{"formula": "PbCd3SeTe3", "sg": "Pmm2", "case": "+1% biaxial strain in the (001) plane", "xc": "PBEsol", "average electron effective mass [m₀]": 0.25}
{"formula": "BeCd5S4Te2", "sg": "P3m1", "xc": "PBEsol", "remark": "without LO-TO splitting", "ω_max(Γ) [cm⁻¹]": 563}
{"formula": "trigonal Ni7PtGe4", "sg": "P-3m1, no. 164", "xc": "r2SCAN", "electronic DOS in a window of about ±0.4 eV centered on the Fermi energy [states/eV per atom]": 0.516}
{"formula": "monoclinic Mg2BaSi2O7", "sg": "C2/c, no. 15", "case": "+2% [100] uniaxial strain, lateral dimensions fixed", "xc": "PBEsol", "hole effective mass (harmonic mean over directions) [m₀]": 5.602, "energy difference ΔE with respect to the unstrained lattice [meV atom⁻¹]": 1.393, "uniaxial stress (tension positive) [GPa]": 1.624}
{"formula": "tetragonal Hf2CuSb3", "sg": "P-4m2, no. 115", "xc": "PBEsol", "average volume per atom [Å3/atom]": 21.1, "measured": "volume 22.03 Å³/atom (diffraction)"}
{"formula": "rhombohedral Sn3Pb4Te7", "sg": "R3m, no. 160", "xc": "vdW-DF-C09", "remark": "doubtful", "average electron effective mass [m₀]": 0.12}
{"formula": "rhombohedral ZrNa2SeO6", "sg": "R-3, no. 148", "case": "ε_biax = -1% in the (0001) plane", "xc": "r2SCAN", "average volume per atom [Å3/atom]": 10.9}
{"formula": "Mn4Ru2Pd2CoNi3", "sg": "I4mm", "xc": "PBEsol", "average volume per atom [Å3/atom]": 12.4}
{"formula": "tetragonal ZrNiGeAs", "sg": "P4/nmm, no. 129", "xc": "LDA", "magnetization M [μB per atom]": 0.00}
{"formula": "tetragonal niobium monoxide", "sg": "P4/nmm, no. 129", "xc": "PBEsol", "average volume per atom [Å3/atom]": 11.4, "measured": "NbO (Pm-3m): volume 12.44 Å³/atom (diffraction)"}
{"formula": "rhombohedral GaCo3Mg2", "sg": "R-3m, no. 166", "xc": "SevenNet-l3i5 (machine-learned potential)", "modulus of rigidity (Hill average) [GPa]": 40.18, "VRH-averaged elastic modulus E [GPa]": 106.8, "elastic stiffness constant C11 [GPa]": 164.7, "elastic stiffness constant C12 [GPa]": 77.25, "elastic stiffness constant C13 [GPa]": 72.74, "elastic stiffness constant C33 [GPa]": 163.3}
{"formula": "rhombohedral Hg3MnS2Te2", "sg": "R-3m, no. 166", "xc": "PET-OMat-S (machine-learned potential)", "heat of formation [eV atom⁻¹]": -0.06}